DFT results

formula; symmetry; system; functional; result; measured
Al5Rh2; P63/mmc, no. 194; substitutional Ni impurity at the Rh site (9-fold site), on 1 of 8 sublattice sites; PBEsol; "lattice parameter along the a axis 7.854 Å; length of lattice vector c 7.773 Å; mean distance between the dopant and its 9 nearest neighbours 2.463 Å; relative change in volume per atom -1.349 %"; -
GaInS2; P-6m2, no. 187; substitutional Cd impurity at the In site, on 1 of 8 sublattice sites; PBE+D3(BJ); "lattice parameter along the a axis 3.747 Å; length of lattice vector c 15.43 Å; mean distance between the dopant and its 4 nearest neighbours 2.576 Å; relative change in volume per atom -1.247 %"; -
NaLiY2S4; C2/m; Hf substituting for Y, 12.5% Hf; PBEsol; "lattice parameter along the a axis 12.87 Å; unit-cell edge length b 3.858 Å; length of lattice vector c 6.685 Å; mean distance between the dopant and its 6 nearest neighbours 2.573 Å; relative change in volume per atom -2.049 %"; -
IrTiO4; Cmmm, no. 65; -; PBE; "lattice parameter along the a axis 6.485 Å; unit-cell edge length b 6.532 Å; length of lattice vector c 3.091 Å"; -
hexagonal rhenium diboride; -; substitutional P impurity at the B site, on 1 of 16 sublattice sites; r2SCAN; "lattice parameter along the a axis 2.937 Å; length of lattice vector c 7.505 Å; mean distance between the dopant and its 3 nearest neighbours 1.982 Å; relative change in volume per atom 2.946 %"; -
GaIn2P2As; P3m1, no. 156; substitutional Se impurity at the As site, on 1 of 4 sublattice sites; PBE; "lattice parameter along the a axis 4.195 Å; length of lattice vector c 10.23 Å; mean distance between the dopant and its 4 nearest neighbours 2.680 Å; relative change in volume per atom 1.763 %"; -
WC-type niobium mononitride; P-6m2, no. 187; -; PBEsol; "lattice parameter along the a axis 2.929 Å; length of lattice vector c 2.851 Å; density ρ 8.380 g cm⁻³; avg. NN distance rNN 2.212 Å; shortest interatomic distance d_min 2.212 Å"; "a = 2.95 Å (WC type, Nb-rich limit of homogeneity range); NbN (cubic, Fm-3m): density 8.36 g/cm³ (theoretical (X-ray) density)"
Ge3Si3N8; Cc; -; PBEsol; "lattice parameter along the a axis 8.028 Å; unit-cell edge length b 13.77 Å; length of lattice vector c 5.796 Å; cell angle beta (conventional cell) 90.48 deg"; -
CdBaPF; P4/nmm, no. 129; -; PBEsol; "lattice parameter along the a axis 4.304 Å; length of lattice vector c 9.402 Å"; a = 4.33 Å (powder)
MgCa2Li; Fm-3m, no. 225; -; PBE; lattice parameter along the a axis 7.953 Å; -
MgZnO2; I41/amd; -; PBEsol; "lattice parameter along the a axis 4.236 Å; length of lattice vector c 8.514 Å; density ρ 5.291 g cm⁻³; avg. NN distance rNN 2.101 Å; shortest interatomic distance d_min 2.095 Å"; -
Al2NP; P3m1, no. 156; substitutional S impurity at the N site, on 1 of 9 sublattice sites; PBE; "lattice parameter along the a axis 3.558 Å; length of lattice vector c 5.808 Å; mean distance between the dopant and its 4 nearest neighbours 2.462 Å; relative change in volume per atom 4.436 %"; -
titanium monosilicide (TiSi); Cmmm, no. 65; -; r2SCAN; "lattice parameter along the a axis 3.633 Å; unit-cell edge length b 4.160 Å; length of lattice vector c 3.807 Å"; -
In4SbP3; P-43m, no. 215; substitutional N impurity at the P site, on 1 of 12 sublattice sites; r2SCAN; "lattice parameter along the a axis 6.009 Å; mean distance between the dopant and its 4 nearest neighbours 2.251 Å; relative change in volume per atom -2.849 %"; -
Ga2In2S3Se; P3m1, no. 156; substitutional Zn impurity at the In site (next to 1 In and 3 Se), +1.5% biaxial strain in the (0001) plane, 1/8 doping; PBE+D3(BJ); "lattice parameter along the a axis 3.821 Å; length of lattice vector c 15.55 Å; mean distance between the dopant and its 4 nearest neighbours 2.487 Å; relative change in volume per atom -2.401 %"; -
phenacite-type germanium(IV) nitride; -; substitutional Al impurity at the Ge site, on 1 of 12 sublattice sites; PBEsol; "lattice parameter along the a axis 8.077 Å; length of lattice vector c 3.074 Å; mean distance between the dopant and its 4 nearest neighbours 1.851 Å; relative change in volume per atom 0.358 %"; -